First-principles data

DFT (PBEsol) predicts that 2H delafossite CuGaO2(11-20) surface (film thickness 5.9 Å) has an average nearest-neighbor distance ⟨d_NN⟩ of 1.848 angstrom, a height difference between the highest and lowest nuclei in the film of 4.617 angstrom and a closest atom–atom distance of 1.827 angstrom.
DFT (PBE) gives chalcopyrite CdGeAs2(110) surface in I-42d, #122 (film thickness 4.2 Å) an electron affinity of 4.33 eV.
DFT (r2SCAN) gives NaCu2 in Fd-3m, #227 a D(E) averaged from about 0.4 eV below to about 0.4 eV above E_F of 0.267 states/eV per atom.
r2SCAN+D4 gives hexagonal LaCl3(0001) surface (film thickness 8.6 Å) (remark: doubtful: it includes the strain energy of another functional's geometry) a surface formation energy of 0.45 J m⁻².
vdW-DF gives CoSbO4(110) surface in Imma, #74 (film thickness 6.3 Å) an electron affinity of 5.55 eV.
DFT (PBE) gives TiMo3CN(010) surface in Imm2, #44 (film thickness 4.2 Å) (remark: doubtful: it includes the strain energy of another functional's geometry) a surface formation energy of 1.93 J m⁻².
RPBE predicts that TiSi2(010) surface in Immm, #71 (film thickness 8.5 Å) (remark: doubtful: it includes the strain energy of another functional's geometry) has a surface formation energy of 1.59 J m⁻².
DFT-LDA gives ordered SnSi1.5Ge1.5C in Cm, #8 a D(E) averaged from about 0.4 eV below to about 0.4 eV above E_F of 0.182 states/eV per atom.
hybrid DFT (HSE06) gives ordered Si0.5Ge0.25Sn0.25(11-20) surface in R3m, #160 (4.1 Å film with H-terminated surfaces) a calculated smallest valence-to-conduction band gap at the same k-point of 2.774 eV.
MACE-MPA-0 (machine-learned potential) predicts that AlGaNP in Pmn21, #31 has an E_f of -0.49 eV/atom.
PBE+D3(BJ) gives PtS2 in P-3m1, #164 a cell volume per atom of 17.3 Å3/atom. Measurements on it find a volume of 18.26 Å³/atom (diffraction).
DFT (PBEsol) gives a Si(i)^0 center in fluorite-type NiSi2 (24-atom supercell) a D(E) averaged from about 0.4 eV below to about 0.4 eV above E_F of 0.329 states/eV per atom.
DFT (r2SCAN) predicts that B19 MoIr(001) surface in Pmma, #51 (film thickness 9.7 Å) has an electron work function of 5.07 eV.
hybrid DFT (HSE06) predicts that a two-dimensional (2D) nanosheet of As2Si3O9 in P63/m, #176 (2 layers thick) has a calculated smallest valence-to-conduction band gap at the same k-point of 6.683 eV.
PET-MAD-S 1.6 (machine-learned potential) predicts that a two-dimensional (2D) nanosheet of NbSnPtSe4S2 has a mixing enthalpy ΔH_mix with respect to NbSnPtS6 and NbSnPtSe6 in the same 2D structure of 3.506 meV/atom.
SevenNet-l3i5 (machine-learned potential) predicts that a sheet of Sn4S2TeSe has an E_f of -0.31 eV/atom.
DFT (PBE) predicts that a sheet of rhombohedral graphite (C) in R-3m (1 layer) (remark: doubtful) has an electron work function of 4.24 eV. Experimentally, C (graphene, P63/mmc) has a work function of 4.6 eV (monolayer).
PET-OMAD-S (machine-learned potential) predicts that a V(As)^0 center in Ge2As2Te5 in P-3m1, #164 (relative to the pure elements, supercell of 36 atoms) (remark: doubtful: it includes the strain energy of another functional's geometry) has a defect formation energy of 0.58 eV.
DFT (PBE) gives a V(Y)^0 center in ordered YSc0.5In0.5N2 in I4/mmm, #139 (32-atom supercell) an average outward displacement of the defect's nearest neighbors of 0.100 angstrom and a largest host-atom relaxation distance of 0.169 angstrom.
r2SCAN+D3(BJ) gives In3GaAlSb5 in Pm (remark: doubtful: it includes the strain energy of another functional's geometry) an E_f of -0.19 eV/atom.
DFT (r2SCAN) gives a Sn(Al) center (site 2 of 3) in TiNbAl6 in Cmmm, #65 (16.7% Sn doping) a D(E) averaged from about 0.4 eV below to about 0.4 eV above E_F of 0.231 states/eV per atom.
DFT (PBE) gives In(111) surface in Im-3m, #229 (film thickness 6.4 Å) a D(E) averaged from about 0.2 eV below to about 0.2 eV above E_F of 0.505 states/eV per atom.
DFT (PBE) gives SrI2 in Pnma, #62 an E_f of -1.86 eV/atom. Experiment gives SrI2 (Pbca) a formation enthalpy of -561.49 kJ/mol (single crystal, 298.15 K, solution calorimetry).
DFT (PBE) predicts that L1₀-ordered AuAg(110) surface (film thickness 10.3 Å) has an average nearest-neighbor distance ⟨d_NN⟩ of 2.885 angstrom, a height difference between the highest and lowest nuclei in the film of 8.274 angstrom and a closest atom–atom distance of 2.854 angstrom.
DFT (PBE) gives anti-rutile Ti2N(100) surface (film thickness 7.4 Å) an average nearest-neighbor distance ⟨d_NN⟩ of 2.045 angstrom, a height difference between the highest and lowest nuclei in the film of 6.348 angstrom and a closest atom–atom distance of 1.976 angstrom.
PW91 gives 3R-CuRhO2 a calculated band gap of 0.70 eV. As measured, it has a band gap of 1.9 eV (3-layer polytype, powder, absorption edge in diffuse reflectance).
DFT (PBEsol) predicts that the (010) surface of WMo2Si6 in Immm (7.8 Å film) has a D(E) averaged from about 0.2 eV below to about 0.2 eV above E_F of 0.525 states/eV per atom.
DFT (PBE) predicts that a V(Sb)^0 center in Ga2AlAs2Sb in Imm2, #44 (30-atom supercell) has an average outward displacement of the defect's nearest neighbors of -0.455 angstrom and a largest host-atom relaxation distance of 0.599 angstrom.
DFT (PBEsol) predicts that the (010) surface of orthorhombic Cu2GeSe3 in Imm2 (11.9 Å film) (remark: doubtful) has a D(E) averaged from about 0.2 eV below to about 0.2 eV above E_F of 0.155 states/eV per atom.
LAK gives a P(C) center in Zr4Al2CN in P-3m1, #164 (on 1 of 4 sublattice sites) a D(E) averaged from about 0.4 eV below to about 0.4 eV above E_F of 0.356 states/eV per atom.
vdW-DF-cx gives orthorhombic WP(001) surface (film thickness 9.3 Å) a D(E) averaged from about 0.2 eV below to about 0.2 eV above E_F of 0.586 states/eV per atom.
MS2 predicts that TiSiC2 in R3m, #160 (remark: doubtful: it includes the strain energy of another functional's geometry) has an E_f of -0.06 eV/atom.